Benchmark for orthorhombic CsPbBr3 (Pnma)

Bulk modulus: calculated: DFT (r2SCAN) 18.9 GPa; hybrid DFT (HSE06) 18 GPa; revPBE+D3 16.9 GPa; r²SCANh 18.8 GPa; DFT-PBEsol 15.23 GPa; r²SCAN+D3, Reuss's bound, as under hydrostatic pressure 18.4 GPa; B3LYP 16.6 GPa; DFT-PBE 17.1 GPa; r²SCAN+rVV10 19 GPa; AM05 17.2 GPa; BEEF-vdW 16.5 GPa; PBE0 18 GPa; r²SCAN+D3 19.3 GPa; BLYP 15 GPa | lab: 17.5 GPa (orthorhombic perovskite, 300 K, high-pressure synchrotron powder XRD); 15 GPa (orange 3D perovskite, single crystal, high-pressure single-crystal XRD)
Density: calculated: hybrid DFT (HSE06) 4.87 g/cm³; DFT-PBE 4.76 g/cm³; DFT (r2SCAN) 5.005 g/cm³; DFT-PBEsol 5.245 g/cm³; r²SCAN+rVV10 4.92 g/cm³ | lab: 4.86 g/cm³ (orthorhombic); 4.87 g/cm³ (orthorhombic, 300 K)
Young's modulus: calculated: r²SCAN0 19.2 GPa; BEEF-vdW 16.8 GPa; r²SCAN+rVV10 19 GPa; HSE06+D3 18.3 GPa; PBE0 18.5 GPa; DFT-PBEsol 18.2 GPa; DFT (r2SCAN) 18.8 GPa; r²SCAN+D3 18.9 GPa; PBE+D3 17.1 GPa; revTPSS 17.8 GPa; hybrid DFT (HSE06) 18.6 GPa; revPBE 16.8 GPa; DFT-PBE 17.5 GPa; vdW-DF-cx 17.7 GPa | lab: 15.8 GPa